{"compound": "Hf₂O₈TiZr", "space_group": "#160", "method": "PBE", "calculated smallest direct gap [eV]": 2.003}
{"compound": "I₂O₆Zn", "space_group": "#4", "system": "under biaxial strain of +1.5% in the (001) plane", "method": "PBE0@PBE", "calculated smallest direct gap [eV]": 5.656}
{"compound": "B₄N₃P", "space_group": "#187", "method": "HSE06@PBE", "calculated smallest direct gap [eV]": 0.369}
{"compound": "CO₆Si₂", "space_group": "#5", "system": "-2.4% uniaxial deformation along [010]", "method": "HSE06@PBE", "calculated smallest direct gap [eV]": 8.738}
{"compound": "HgS₃Te₃Zn₅", "space_group": "#156", "method": "B3LYP", "calculated smallest direct gap [eV]": 1.280}
{"compound": "LuZn3PAs2", "space_group": "P-6m2", "method": "PBE0@PBE", "calculated smallest direct gap [eV]": 2.372}
{"compound": "Al₂P₃Tl", "space_group": "#119", "method": "LDA", "calculated smallest direct gap [eV]": 1.131}
{"compound": "STeW", "space_group": "#160", "system": "under biaxial strain of +1% in the (0001) plane", "method": "LDA", "calculated smallest direct gap [eV]": 1.449}
{"compound": "wurtzite GaP", "space_group": "P63mc", "system": "+4.5% biaxial strain in the (11-20) plane", "method": "HSE06@PBE", "calculated smallest direct gap [eV]": 1.690, "experiment": "GaP (wurtzite, P63mc): band gap = 2.13 eV (nanostructure, 4 K)"}
{"compound": "TiGeC2", "space_group": "P63mc", "system": "on the lattice of TiSiC2", "method": "LDA", "calculated smallest direct gap [eV]": 1.225}
{"compound": "yttria", "space_group": "#114", "system": "under biaxial strain of +0.8% in the (110) plane", "method": "r2SCAN", "calculated smallest direct gap [eV]": 3.883, "experiment": "unstrained Y2O3 (Ia-3): band gap = 5.6 eV (approximate)"}
{"compound": "Li5PS4Cl2", "space_group": "Amm2", "system": "+1.5% uniaxial strain along [010], other dimensions held", "method": "GW (G0W0@PBE)", "calculated smallest direct gap [eV]": 4.805}